DFT results

DFT-PBEsol run on monoclinic Ge1 Ni1 Pd1 Si1(010) surface in P21/m, no. 11, t_film = 5.2 Å finished: average nearest-neighbor distance ⟨d_NN⟩ = 2.303 Å, film thickness t from the outermost nuclear positions = 3.385 Å, shortest interatomic contact = 2.227 Å
DFT (LDA) run on ScNbN2Br2 in Pmm2, sheet, 1 layer finished: electron band mass = 0.16 m0
GFN1-xTB (tight binding) run on monoclinic Ge1 Si7 in Cm, no. 8, Al_Si defect (site 5 of 7), dopant: Al, 7.14% finished: computed highest occupied to lowest unoccupied eigenvalue gap = 0.000 eV
DFT-PBEsol run on rutile-type CaBr2, neutral Cu_i defect, Br-rich limit, 24-atom supercell finished: defect formation enthalpy ΔH_f = 3.18 eV
PBEsol+D3(BJ) run on orthorhombic Al3 Cu2 In1(110) surface in Fmm2, no. 42, t_film = 4.3 Å finished: vacuum work function = 4.50 eV
DFT-PBEsol run on SrCl2 in Pnnm, (010) surface, 6.6 Å film finished: VBM depth below vacuum = 7.54 eV
DFT (r2SCAN) run on MoSiC2 in P3m1, neutral Si vacancy (site 1 of 2), 32-atom cell finished: average DOS within approximately ±0.4 eV of the Fermi level = 0.400 states/eV per atom
DFT-PBE run on trigonal Mg1 Se2 Zn1 in P3m1, no. 156 finished: C13 = 31.96 GPa, C33 = 88.66 GPa, C44 = 16.39 GPa
DFT-PBEsol run on monoclinic Al2 As1 Ga2 P2 Sb1(010) surface in Cm, no. 8, t_film = 4.0 Å finished: conduction band minimum below the vacuum level = 3.78 eV
DFT-PBE run on cubic Ag1 Cl6 In1 K2 in Fm-3m, no. 225 finished: computed band gap E_g = 0.88 eV
MACE-MPA-0 (machine-learned potential) run on rhombohedral As1 Bi1 Ga1 In1 in R3m, no. 160, neutral As_Bi defect, 28-atom cell, μ_i = μ_i(pure element) finished: defect formation enthalpy ΔH_f = -0.47 eV
revPBE run on tetragonal Ge1 Hf1 O8 Si1 Zr1 in I-4, no. 82, neutral Zr_Hf defect, calculated in a cell of 48 atoms finished: computed largest energy gap near the Fermi level = 4.224 eV, computed highest occupied to lowest unoccupied eigenvalue gap = 4.224 eV
DFT-PBE run on cubic LaFeO3 in Pm-3m, no. 221 finished: cell volume per atom = 11.6 Å³ per atom [experiment: LaFeO3 (Pnma): volume = 12.14 Å³/atom (275 K, diffraction)]
DFT (r2SCAN) run on tetragonal C1 Mo1 V1(100) surface in I-4m2, no. 119, t_film = 4.2 Å finished: average DOS within approximately ±0.2 eV of the Fermi level = 0.666 states/eV per atom
BLYP run on orthorhombic Si2 Sn1(010) surface in Imm2, no. 44, hydrogen-terminated film, 6.1 Å thick finished: conduction band minimum below the vacuum level = 3.51 eV
hybrid DFT (HSE06) run on Sn2Ge2S7Se in P3m1 (remark: doubtful: the step to a band edge, which was taken from another method's bands, may not hold here) finished: computed band gap E_g = 0.38 eV
DFT (LDA) run on monoclinic Fe2 P2 S3 Se3 in Cm, no. 8, 2D sheet, 2-layer finished: average DOS within approximately ±0.2 eV of the Fermi level = 0.667 states/eV per atom, spin polarization near E_F = -57.51 %, largest on-site spin moment = 3.173 μB
DFT-PBEsol run on Fe5Co4Ni in P4/mmm finished: lowest ω_opt(Γ) (< 0 if imaginary) = 92.48 cm-1
MACE-MPA-0 (machine-learned potential) run on monoclinic Al4 As1 Sb3 in Cm, no. 8, neutral Sb_As defect, 32-atom cell, μ_i = μ_i(pure element) finished: defect formation enthalpy ΔH_f = 0.51 eV
hybrid DFT (HSE06) run on Ga2AlP2As in Cm finished: computed minimum direct band gap = 2.362 eV
DFT (LDA) run on Hf2ZrAl in Pmm2, Sc substituting for Hf (next to 4 Al, 6 Hf and 2 Zr), 1 in 16 finished: ΔE_sub = 0.03 eV
PBE+D3(BJ) run on monoclinic Nb1 Te4 W1 in Cm, no. 8, I_Te defect (site 2 of 4), substituted fraction x = 1/24 finished: ΔE_sub = -0.38 eV
rev-vdW-DF2 run on GeTe in Ibam, sheet, 2 layers finished: VBM depth below vacuum = 4.88 eV
DFT-PBE run on B2 HfCo finished: E_form = -0.40 eV/atom [experiment: formation enthalpy = -95 kJ/mol (experimental value quoted from Guo and Kleppa)]
optB86b-vdW run on C15 HfNi2 finished: average DOS within approximately ±0.4 eV of the Fermi level = 0.753 states/eV per atom
DFT (LDA) run on Se1 Zn1, (110) thin film, roughly 8 Å in thickness, outermost Se sites occupied by O finished: computed band gap E_g = 0.46 eV
DFT (LDA) run on hexagonal Mo1 N1 in P63/mmc, no. 194, Bi_Mo defect (site 1 of 2), substituted fraction x = 1/16 finished: a-axis lattice constant = 2.861 Å, cell parameter along the c axis = 11.36 Å, mean dopant-site bond length (CN = 6) = 2.364 Å, relative change in volume per atom = 3.811 %
DFT-PBE run on C1 Ta2, (10-10) thin film, roughly 8 Å in thickness, outermost Ta sites occupied by V finished: magnetic moment = 0.32 Bohr magnetons per atom
EAM (force field) run on trigonal Ta2 Ti1(0001) surface in P-3m1, no. 164, t_film = 5.7 Å finished: surface energy per unit area = 2.32 J/m2
optB86b-vdW run on hexagonal B4 Hf1 Ti1 in P6/mmm, no. 191, neutral V_Ti defect, 24-atom cell, μ_i = μ_i(pure element) (remark: doubtful: it includes the strain energy of another functional's geometry) finished: defect formation enthalpy ΔH_f = 5.69 eV
MACE-MPA-0 (machine-learned potential) run on tetragonal Ge1 Mg8 Si2 Sn1 in I4/mmm, no. 139 finished: v_t (polycrystal) = 3.309 km/s, θ_D from elastic constants = 387.2 K
DFT-PBE run on orthorhombic Al3 Mg5 in Amm2, no. 38, Zn_Al defect (site 2 of 3), substituted fraction x = 1/24 finished: average DOS within approximately ±0.4 eV of the Fermi level = 0.427 states/eV per atom